First-principles data

titanium monosilicide (space group Fm$\bar{3}$m), (110) surface plane, 8.9 Å film by GGA-PBEsol => calculated band gap 0.0 eV; vs experimental value: bulk TiSi (Pnma): band gap 0 eV (metallic, no gap)
hexagonal zinc sulphide, Fe$_\text{Zn}$ defect, 12.5% Fe by GGA-PBE => lattice constant a 3.841 Å, lattice constant c 6.302 Å, mean distance from the doped site to its 4 nearest neighbours 2.333 Å, change in volume per atom -0.371 %
HfS3 (space group P21/m) by PET-MAD-S 1.6 (machine-learned potential) (remark: doubtful: it includes the strain energy of another functional's geometry) => formation energy -1.4 eV per atom
PdAuSn$_8$ (space group C222), (010) surface plane, 11.6 Å film by GGA-PBE (remark: doubtful: it includes the strain energy of another functional's geometry) => surface energy 0.4 J/m²
alpha-germanium selenide (space group Pnma), 2D form, 3 layers by PBE0@PBE => electron affinity 3.1 eV; vs experimental value: GeSe (Pnma): electron affinity 4.27 eV (ionisation energy less the band gap)
WSSe (space group P$\bar{3}$m1), 2D form, 4 layers by PBE+D3(BJ) => ionization energy 5.2 eV
HfZrSi$_2$O$_8$ (space group I$\bar{4}$m2), V$_\text{Si}^{0}$ defect (site 1 of 2), 36-atom cell, from the pure elements by GGA-PBE => formation energy 14.7 eV
TiNbB4 (space group Immm) by r²SCAN => calculated band gap 0.0 eV
wurtzite silicon carbide, (10$\bar{1}$0) surface plane, 5.4 Å film, hydrogen-capped by rSCAN => ionization energy 5.3 eV
wurtzite copper(I) chloride, (11$\bar{2}$0) surface plane, 5.6 Å film by PET-OMat-S (machine-learned potential) => surface energy 0.0 J/m²
ordered Ge$_{0.75}$Si$_{0.25}$ (space group P$\bar{1}$) by r²SCAN => lattice constant a 3.966 Å, lattice constant b 6.860 Å, lattice constant c 6.867 Å
platinum dibismuthide (space group I4/mmm), (100) surface plane, 6.8 Å film by GGA-PBE => density of states within about 0.2 eV of the Fermi level 0.569 states/eV per atom
MnCo$_2$ (space group P$\bar{3}$m1), (0001) surface plane, 11.8 Å film by DFT-LDA (remark: doubtful) => calculated band gap 0.0 eV
Zr$_3$Ni$_3$Sb$_4$ (space group I$\bar{4}$3d), Ni$_\text{Zr}^{0}$ defect, 40-atom cell by DFT-LDA => calculated gap between filled and empty levels 0.000 eV
Ni$_2$Pt$_2$GeSi$_3$ (space group Pm) by revTPSS (remark: doubtful: it includes the strain energy of another functional's geometry) => energy of mixing from Pt4GeSi3 and Ni4GeSi3 in the Pm structure 20.92 meV/atom
ordered Ta$_{0.5}$Nb$_{0.5}$C (space group P4/mmm), (110) surface plane, 6.7 Å film by GGA-PBEsol => work function 3.6 eV
Cu$_3$In$_2$AlO$_6$ (space group C2/m), (100) surface plane, 15.2 Å film by r²SCAN+rVV10 => ionization energy 5.0 eV
lanthanum oxysulfide (space group C2/m), V$_\text{S}^{0}$ defect, under +1.2% of biaxial strain in the (10-10) plane, 30-atom cell by GGA-PBEsol => mean outward shift of the defect site's first shell of neighbours 0.011 Å, largest shift of a host atom 0.023 Å
TiPtSi$_2$ (space group Pmn2$_1$), (100) surface plane, 8.1 Å film by r²SCAN => density of states within about 0.2 eV of the Fermi level 0.419 states/eV per atom
NiClI (space group R3m), 2D form, 2 layers by LDA+U => magnetic moment 0.7 μB per atom
GeBiSbTe4 (space group #160), 2D form, 2 layers by GGA-PBE (remark: doubtful) => ionization energy 5.1 eV
SrPtGe$_3$ (space group I4mm), (100) surface plane, 6.7 Å film by PET-OMat-S (machine-learned potential) => surface energy 0.7 J/m²
YSc4AlInN7 (space group Cm) by GGA-PBEsol => mean distance from In to its 6 nearest neighbours 2.316 Å, mean distance from Al to its 6 nearest neighbours 2.169 Å
rutile tin dioxide, (100) surface plane, 9.5 Å film by DFT-LDA => ionization energy 8.4 eV; vs experimental value: SnO2 (P42/mnm): ionisation energy 8.6 eV
NaLi$_2$H$_3$ (space group P$\bar{3}$m1), (10$\bar{1}$0) surface plane, 10.5 Å film by GGA-PBEsol => surface energy 0.8 J/m²
Ba$_3$SrBiSb (space group Imm2) by GGA-PBEsol => formation energy -0.9 eV per atom
LuGaO$_3$ (space group R3c) by r²SCAN => electron effective mass 0.38 electron masses
Ta2WCN2(010) surface (space group #38), 17.5 Å film by r²SCAN => surface energy 3.6 J/m²
silver gallium telluride (space group I$\bar{4}$2d), (110) surface plane, 8.9 Å film by DFT-LDA (remark: doubtful: it includes the strain energy of another functional's geometry) => surface energy 0.4 J/m²
3C-gallium phosphide, (110) surface plane, 9.7 Å film by GGA-PBEsol (remark: doubtful: it includes the strain energy of another functional's geometry) => surface energy 0.9 J/m²; vs experimental value: surface energy 1.9 J/m² (zinc-blende, (110) face)
Ga4As2BrCl (space group Pm) by MACE-MPA-0 (machine-learned potential) (remark: doubtful: it relaxed to a cell whose proportions differ from the given one's by over 8%) => formation energy -0.3 eV per atom
fcc indium by PBE+D3(BJ) => volume 26 Å³ per atom; vs experimental value: In (I4/mmm): volume 26.14 Å³/atom (diffraction)